DFT results

formula & symmetry & case & lab value & theory & remark & result \\
\hline
Al3 Ba4 F1 N2 O17 Si1 Sr4 Y4 & #6 & - & - & r²SCAN & - & net magnetic moment μ 0.0 μB/atom \\
B2 Ba2 Ca1 N4 & #12 & - & - & r²SCAN+rVV10 & - & volume per atom 17 Å³ per atom \\
Ta3NbAs4 & Pmm2 & (110) surface & - & r²SCAN & - & surface formation energy 2.0 J/m2 \\
Cd2 P2 Se2 Sr3 & #166 & - & - & HSE & - & theoretical band gap Eg 1.9 eV \\
ordered Hf0.5Zr0.5SiO4 & #119 & - & - & r²SCAN & - & r2SCAN-calculated ε_inf 3.79 \\
N2 Nb1 Ti1 & #194 & - & - & r²SCAN & the magnetic order is undecided & highest magnetic moment on any atom 0.11 μB; μ_0M_s 0.05 T; unsigned degree of spin polarisation at EF 2 %; min(E_non-FM) − EFM 1 meV per magnetic atom \\
Al2 C3 Ta4 & #164 & - & - & r²SCAN & - & mass density 11.19 g/cm³; formation energy with respect to competing phases 32 meV per atom; energy of cohesion 7.41 eV/atom; D(EF) 0.19 per eV per atom \\
Al1 Au1 Si1 & #216 & - & - & r²SCAN & - & volume per atom 18 Å³ per atom \\
In2Se3 & P-3m1 & - & In2Se3 (R-3m): volume = 27.85 Å³/atom (diffraction) & r²SCAN+rVV10 & - & volume per atom 26 Å³ per atom \\
Ca7Mg2Sb2Te6 & P-3m1 & - & - & r²SCAN+rVV10 & - & formation energy per atom -1.6 eV/atom \\
Cd1 I2 & #137 & - & Cd1 I2 (P3m1): volume = 35.47 Å³/atom (diffraction) & r²SCAN+D4 & - & volume per atom 42 Å³ per atom \\
Au1 B3 Nb2 & #63 & - & - & r²SCAN & - & net magnetic moment μ 0.0 μB/atom \\